Computed values

Calculations on TaW₂Mo (P2/m, monoclinic) (+0.75% biaxial strain in the (001) plane) with PBEsol yield a calculated VBM–CBM gap of 0.00 eV.
With MACE-MPA-0 (machine-learned potential), we obtain for MoIrSi (F4̄3m, cubic) a formation enthalpy of -0.29 eV per atom.
Calculations on RuIr₃Si₈ (C2/m, monoclinic) with PET-OMat-S (machine-learned potential) yield a min. optical phonon freq. at Γ (imag. as negative) of 71.45 cm⁻¹.
Calculations on Co₄GePt (P6̄m2, hexagonal) with MACE-MPA-0 (machine-learned potential) yield a bulk modulus K of 209 GPa.
Calculations on Li₄PbSe₂I₂ (P4/mmm, tetragonal) (+2.4% uniaxial strain along [100]) with PBE yield a volume per atom of 28.6 Å³/atom.
With PW91, we obtain for GaAlNP (P3m1, trigonal) a formation enthalpy of -0.49 eV per atom.
Calculations on Cu2InGaSe4 (I-4) (+3% biaxial strain in the (100) plane) with PBEsol yield a cell length c of 11.72 Å, a ρ_calc of 5.582 g/cm3, a ⟨dNN⟩ of 2.445 Å, a shortest Se–X distance (X in the first shell) of 2.410 Å, a maximum first-shell bond length around selenium of 2.622 Å and an εzz (z normal to the (100) plane) of -3.929 %.
Calculations on Pr₂Ni₇P₄ (Pmn2₁, orthorhombic) with PBE yield a volume per atom of 14.1 Å³/atom. In experiments on Pr2Ni7P4 (Pmn21), the volume is 13.99 Å³/atom (diffraction).
With PBEsol, we obtain for ordered In₀.₅Ga₀.₅P (P3m1, trigonal) a min. optical phonon freq. at Γ (imag. as negative) of 60.56 cm⁻¹.
Calculations on cuprous oxide (Pn3̄m, cubic) (+0.75% uniaxial strain along [001]) with LDA+U yield a calculated VBM–CBM gap of 0.81 eV. In experiments on unstrained Cu2O (cuprite, Pn-3m), the band gap is 2.17 eV.
Calculations on HfTi₂Si₃C₆ (P31m, trigonal) with PBE yield a formation enthalpy of -0.13 eV per atom.
Calculations on cubic SrTiO3 (Pm-3m) with PBEsol (remark: doubtful) yield a reciprocal of the direction-averaged inverse hole effective mass of 1.113 m_e.
With LDA, we obtain for Li₂SrGeS₄ (I4̄2m, tetragonal) (remark: without LO-TO splitting) a highest phonon wavenumber at q = 0 (without LO–TO splitting) of 402 cm⁻¹.
With HSE06@PBE, we obtain for SiSe2 (Ibam) (+0.75% biaxial strain in the (100) plane) a calculated direct band gap of 2.749 eV.
Calculations on a sheet of ScGe2SbS5 (+2% uniaxial strain along a shortest lattice vector) with HSE06 (remark: doubtful) yield an electron affinity of 5.70 eV.
With HSE06@PBE, we obtain for an isolated sheet of antimony telluride (-2% biaxial strain in its plane) a calculated VBM–CBM gap of 1.10 eV.